Simulation summary

inverse spinel iron orthotitanate [Imma]
functional: PBE+D3
remark: D3 may have made this false
formation energy per atom: -1.86 eV per atom
measured: Fe2TiO4 (spinel, Fd-3m): formation enthalpy -356 kcal/mol (298 K)

Y3Ga5O12 [Ia-3d]
functional: r2SCAN0
formation energy per atom: -2.88 eV per atom

AlB2-type manganese diboride [P6/mmm]
functional: r2SCAN meta-GGA
formation energy per atom: -0.33 eV per atom
measured: formation enthalpy -63.4 kJ/mol (at 298 K, by high-temperature solution calorimetry)

copper nitride (Cu3N) [Pm-3m]
functional: HSEsol
formation energy per atom: 0.17 eV per atom
measured: formation enthalpy 17.8 kcal/mol (298 K)

half-Heusler zirconium nickel tin [F-43m]
functional: revPBE
formation energy per atom: -0.67 eV per atom

Na2B8O13 [P21/c]
functional: GGA-PBEsol
formation energy per atom: -2.45 eV per atom
measured: formation enthalpy -5902.8 kJ/mol (298 K)

Gd(NO3)(OH)2 [P21]
functional: vdW-DF2
formation energy per atom: -1.56 eV per atom

IrGe [Pnma]
functional: r2SCAN, corrected for spin-orbit coupling
formation energy per atom: -0.31 eV per atom
measured: formation enthalpy -66.2 kJ/mol (by direct synthesis calorimetry)

lacunar spinel GaV4Se8 [F-43m]
functional: AM05
formation energy per atom: -0.73 eV per atom

CsSbS2 [P21/c]
functional: GGA-PBE
formation energy per atom: -0.75 eV per atom

orthorhombic dimolybdenum carbide
functional: revPBE
formation energy per atom: -0.12 eV per atom
measured: formation enthalpy -52.3 kJ/mol (orthorhombic, 298 K)

Ba2ZrS4 [I4/mmm]
functional: r2SCANh
formation energy per atom: -2.27 eV per atom